Computed values

- tetragonal NaLuW2O8 (I-4m2): r2SCAN meta-GGA V/N 14 Å³ per atom
- trigonal LiRh2SbO6 (P312): DFT (PBE) V/N 13 Å³ per atom
- tetragonal VCo4Be5 (P4/mmm): r2SCAN meta-GGA V/N 9 Å³ per atom
- CaCu5-type LaNi5 (P6/mmm): r2SCAN meta-GGA V/N 14 Å³ per atom [expt.: volume 14.42 Å³/atom (diffraction)]
- tetragonal Li4TlI5 (I4/m): r2SCAN+rVV10 V/N 30 Å³ per atom
- hexagonal TbAuIn (P-62m): r2SCAN meta-GGA V/N 23 Å³ per atom [expt.: volume 22.49 Å³/atom (diffraction)]
- rhombohedral YOF (R-3m): HSE06+D3 V/N 13 Å³ per atom [expt.: volume 13.10 Å³/atom (diffraction)]
- orthorhombic Ti4Ni3Pd (Amm2): r2SCAN meta-GGA V/N 14 Å³ per atom
- tetragonal NaFeS2 (I-42d): HSE06 hybrid DFT V/N 23 Å³ per atom [expt.: NaFeS2 (I222): volume 22.84 Å³/atom (diffraction)]
- monoclinic La2MnVO6 (P21/c): r2SCAN+U V/N 13 Å³ per atom
- PaFe4P12 (Im-3): r2SCAN meta-GGA V/N 14 Å³ per atom
- orthorhombic ZrIBr (Pnma): r2SCAN+rVV10 V/N 29 Å³ per atom
- monoclinic RbPH2 (P21/m): r2SCAN meta-GGA V/N 23 Å³ per atom
- orthorhombic Zr5Fe2H12 (Cmmm): r2SCAN meta-GGA V/N 9 Å³ per atom
- Na3Mn2SbO6 (C2/m): r2SCAN meta-GGA V/N 12 Å³ per atom [expt.: volume 11.72 Å³/atom (298 K, diffraction)]
- Rb4Au7Sn2 (R-3m): DFT (PBE) V/N 32 Å³ per atom [expt.: volume 29.88 Å³/atom (diffraction)]